{"formula": "La8Sb3As2S3", "sg": "C2/m", "xc": "MACE-MPA-0 (machine-learned potential)", "incompressibility [GPa]": 62}
{"formula": "Hf2Zr4CO2", "sg": "C2/m", "xc": "LAK", "density of states within about 0.4 eV of the Fermi energy [states/eV per atom]": 0.663}
{"formula": "Ge2BiSb3Te8", "sg": "Cm", "case": "neutral Te monovacancy (site 7 of 8), 42-atom host supercell", "xc": "r2SCAN+rVV10", "theoretical width of the largest electronic gap close to E_F [eV]": 0.383, "theoretical energy of the lowest unoccupied state relative to the highest occupied state [eV]": 0.383}
{"formula": "Ru3CuAl6", "sg": "Amm2", "case": "(010) slab, film 8.7 angstroms in thickness", "xc": "DFT (LDA)", "remark": "doubtful: it includes the strain energy of another functional's geometry", "specific surface energy [J m⁻²]": 1.84}
{"formula": "Co2NiAu6Ga6", "sg": "R3", "xc": "PET-OMat-S (machine-learned potential)", "Hill shear modulus [GPa]": 17.48, "isotropic Young's modulus in the Voigt–Reuss–Hill (VRH) scheme [GPa]": 49.62, "highest phonon frequency at q = 0 for the cell used in the calculation [1/cm]": 220.7, "mixing enthalpy with respect to P3m1 CoAu2Ga2 and P3m1 NiAu2Ga2 [meV atom⁻¹]": -1.124, "Poisson's ratio (Voigt–Reuss–Hill average)": 0.419, "longitudinal acoustic velocity (polycrystalline average) [km/s]": 3.313}
{"formula": "ZrTiMo2C4", "sg": "C2/m", "case": "(010) slab, film 7.7 angstroms in thickness", "xc": "DFT-r2SCAN", "work function [eV]": 3.66}
{"formula": "Nb4W3Mo2", "sg": "P-3m1", "xc": "DFT-PBEsol", "density of states within about 0.2 eV of the Fermi energy [states/eV per atom]": 0.504, "Hill shear modulus [GPa]": 99.45, "isotropic Young's modulus in the Voigt–Reuss–Hill (VRH) scheme [GPa]": 263.2, "elastic constant C11 [GPa]": 376.1, "elastic constant C12 [GPa]": 182.4, "elastic constant C13 [GPa]": 190.8}
{"formula": "C15 TaV2", "sg": "Fd-3m", "case": "Sc substituting for Ta, 25% Sc", "xc": "WC+SOC", "density of states within about 0.4 eV of the Fermi energy [states/eV per atom]": 1.494}
{"formula": "L12 VRh3", "case": "Mo substitutional on Rh, 1 out of 24", "xc": "DFT-HSE06", "density of states within about 0.4 eV of the Fermi energy [states/eV per atom]": 0.454}
{"formula": "La2Ni4Sb2CN", "sg": "C2/m", "xc": "DFT-PBEsol", "average volume per atom [Å^3/atom]": 16.1}
{"formula": "VMo2CrN4", "sg": "P3m1", "case": "(11-20) slab, film 5.5 angstroms in thickness", "xc": "r2SCAN+rVV10", "specific surface energy [J m⁻²]": 3.08}
{"formula": "NaLiCuF6", "sg": "P312", "case": "(11-20) slab, film 7.5 angstroms in thickness", "xc": "HSE03", "remark": "doubtful: this k-mesh is coarse for a metal", "E_vac − E_CBM [eV]": 8.42}
{"formula": "Ga8Te3Se3S2", "sg": "Cm", "case": "Cd substituting for Ga (site 4 of 8), 1 in 16", "xc": "TASK", "theoretical width of the largest electronic gap close to E_F [eV]": 1.394, "theoretical energy of the lowest unoccupied state relative to the highest occupied state [eV]": 0.000}
{"formula": "BaMg2Ge2", "sg": "I4/mmm", "case": "Sn substitutional on Mg, 1 out of 10", "xc": "DFT-r2SCAN", "density of states within about 0.4 eV of the Fermi energy [states/eV per atom]": 0.349}
{"formula": "NiSn4", "sg": "P4/nbm", "xc": "PBEsol+DMFT", "max. long-lived d moment (PM state) [μB]": 0.040, "max. instantaneous d moment [μB]": 0.956, "quasiparticle mass enhancement": 1.074}
{"formula": "zirconium diselenide", "sg": "P-6m2", "case": "ultrathin sheet, 2-layer", "xc": "HSE03", "theoretical minimum vertical band gap [eV]": 1.620, "experiment": "bulk ZrSe2 (P-3m1): smallest direct gap 1.61 eV"}
{"formula": "CoCuAl4", "sg": "P3m1", "case": "Ga substituting for Al (next to 9 Al and 3 Cu), 1 in 16", "xc": "DFT-HSE06", "remark": "doubtful: the cells may be in different spin or electronic states, so their differences needn't come from the stated change", "density of states within about 0.4 eV of the Fermi energy [states/eV per atom]": 0.311, "spin polarization P close to the Fermi level [%]": -11.98, "total magnetic moment per cell [μB]": 6.568, "largest atomic spin magnetic moment [μB]": 1.843}
{"formula": "RaPdO2", "sg": "Cmcm", "case": "P substitutional on O, 1 out of 16", "xc": "DFT-HSE06", "unit-cell edge length a [angstrom]": 6.053, "unit-cell edge length b [angstrom]": 9.431, "cell parameter along the c axis [angstrom]": 5.412, "average distance from the impurity site to the 2 nearest atoms [angstrom]": 2.240, "change in average atomic volume [%]": 3.335}
{"formula": "tetragonal diplatinum silicide", "xc": "v2-sregTM", "density of states within about 0.4 eV of the Fermi energy [states/eV per atom]": 0.266}
{"formula": "TiW8", "sg": "I4/mmm", "case": "(100) surface, 9.5 Å film", "xc": "DFT-PBEsol", "specific surface energy [J m⁻²]": 4.46}
{"formula": "Sn3Si5", "sg": "Pmm2", "case": "neutral Si-on-Sn antisite (site 1 of 3), 32-atom host supercell", "xc": "DFT-HSE06", "theoretical width of the largest electronic gap close to E_F [eV]": 0.416, "theoretical energy of the lowest unoccupied state relative to the highest occupied state [eV]": 0.416}
{"formula": "NbV4In", "sg": "F-43m", "case": "neutral Nb monovacancy, 24-atom host supercell", "xc": "SCAN+rVV10", "density of states within about 0.4 eV of the Fermi energy [states/eV per atom]": 1.067}
{"formula": "Zr6AlO", "sg": "R-3", "xc": "DFT-PBEsol", "lowest zone-center optical phonon frequency (negative if imaginary) [1/cm]": 76.29}
{"formula": "MgCdO2", "sg": "Pmmn", "case": "neutral Cd-on-Mg antisite, 32-atom cell, from the pure elements", "xc": "DFT-PBEsol", "defect formation enthalpy ΔH_f [eV]": 3.51}
{"formula": "BaIrSbO6", "sg": "P312", "case": "neutral O vacancy, 27-atom cell", "xc": "DFT-r2SCAN", "total magnetic moment per cell [μB]": 4, "largest atomic spin magnetic moment [μB]": 0.887}
{"formula": "LaAu2ZnGa2", "sg": "P-3m1", "case": "(10-10) slab, film 11.4 angstroms in thickness", "xc": "DFT-r2SCAN", "work function [eV]": 4.41}
{"formula": "Nb12MoAl3", "sg": "Pmmm", "case": "neutral Nb monovacancy (site 5 of 5), 32-atom host supercell, chemical potentials taken from the elemental phases", "xc": "r2SCAN+D3(BJ)-ATM", "defect formation enthalpy ΔH_f [eV]": 3.07}
{"formula": "SrMgGe3", "sg": "Cmcm", "case": "(001) slab, film 6.1 angstroms in thickness", "xc": "PET-MAD-S 1.6 (machine-learned potential)", "specific surface energy [J m⁻²]": 0.77}
{"formula": "RhPdCuAl", "sg": "F-43m", "case": "neutral Pd-on-Cu antisite, 32-atom host supercell, chemical potentials taken from the elemental phases", "xc": "DFT-PBEsol", "defect formation enthalpy ΔH_f [eV]": 0.67}
{"formula": "TaW3S5Se3", "sg": "P3m1", "case": "Sb substitutional on W (site 1 of 3), 1 out of 9", "xc": "HSE06+D3(BJ)", "density of states within about 0.4 eV of the Fermi energy [states/eV per atom]": 0.212}
{"formula": "Ta2NbMo3Co15Pt3", "sg": "P1", "xc": "DFT-PBEsol", "mean interatomic distance between niobium and its 12 nearest neighbouring atoms [angstrom]": 2.599}
{"formula": "Ru4CoAl5", "sg": "P4/mmm", "xc": "N12", "average volume per atom [Å^3/atom]": 12.8}